hexagonal BaVS3 [P63/mmc]
functional: GGA-PBE
volume: 22.4 Å³ per atom
experiment: volume = 21.97 Å³/atom (diffraction)

Mn3Fe2Ta2O12 (manganese iron tantalum oxide) [P1]
functional: r²SCAN
calculated least direct gap: 0.55 eV

LiIn2SbO6 [Pmn21]
functional: r²SCAN
formation energy: -1.87 eV per atom

AgC [P-6m2]
functional: r²SCAN
magnetic moment: 0.00 μB per atom

Cs2RhPdH6 [Fm-3m]
functional: r²SCAN
formation energy: 0.00 eV per atom

Nowotny–Juza ZnLiN
functional: GGA-PBE
calculated band gap: 0.54 eV
experiment: band gap = 1.98 eV (photoacoustic spectroscopy)

TiV4O6 [P-31m]
functional: r2SCAN+U
density: 5.16 g/cm³
energy above competing phases: 61 meV/atom

Mo6Sb11Te3 [Imm2]
functional: GGA-PBE
magnetic moment: 0.00 μB per atom

LaPt2Sn2 intermetallic [C2/m]
functional: r²SCAN
density: 10.94 g/cm³
energy above competing phases: 83 meV/atom
cohesive energy: 5.27 eV/atom
states at Fermi level: 0.50 per eV per atom

HfCu intermetallic [Pm-3m]
functional: GGA-PBE
largest atomic moment: 0.25 μB
magnetisation: 0.19 T
size of the spin polarisation at Fermi level: 20 %
lead of parallel spins over the best other order: 10.1 meV per magnetic atom

LiSc2MoC2 (lithium scandium molybdenum carbide) [P-6m2]
functional: r²SCAN
volume: 15.3 Å³ per atom

Cs3AuGe4 (cesium gold germanide) [Pmmn]
functional: r2SCAN+rVV10
volume: 35.5 Å³ per atom
experiment: volume = 35.69 Å³/atom (diffraction)

MgGeF6 [Pna2_1]
functional: r²SCAN
formation energy: -3.11 eV per atom

PbGeF8 [C2/m]
functional: r²SCAN
magnetic moment: 0.00 μB per atom

Mn3Ni4Be2Tl [I4/mmm]
functional: PET-OMat, harmonic (on a structure that the potential relaxed and DFT didn't)
lowest optical phonon at Γ (negative if imaginary) by a learned potential: 22 cm⁻¹
highest phonon at Γ without the LO shift by a learned potential: 505 cm⁻¹
lowest phonon among the waves that double the cell (negative if imaginary) by a learned potential: 4 cm⁻¹
most imaginary phonon (negative, or 0 if there is none) by a learned potential: 0 cm⁻¹
top of the phonon spectrum by a learned potential: 505 cm⁻¹
mean phonon frequency by a learned potential: 235 cm⁻¹

CsK4 intermetallic [I4/mmm]
functional: r²SCAN
density: 1.06 g/cm³
cohesive energy: 0.76 eV/atom

NiVO3 (nickel vanadium oxide) [Cmcm]
functional: r²SCAN
calculated band gap: 1.00 eV

Mg2CoFe3O6 [C2/m]
functional: r2SCAN+U
volume: 9.9 Å³ per atom

K4CdZnS4 (potassium cadmium zinc sulfide) [I222]
functional: HSE
calculated least direct gap: 3.53 eV

IrSbTe [P2_13]
functional: r²SCAN
calculated least direct gap: 1.29 eV

GaAl3O6 (gallium aluminum oxide) [R3]
functional: r²SCAN
magnetic moment: 0.00 μB per atom

C14 Laves phase Cu3Mg2Si
functional: r²SCAN
volume: 14.0 Å³ per atom

Y2FeSnO7 (yttrium iron tin oxide) [C2/m]
functional: r2SCAN+U
magnetic moment: 0.36 μB per atom

TaO2F [Cmcm]
functional: r2SCAN+rVV10
volume: 12.4 Å³ per atom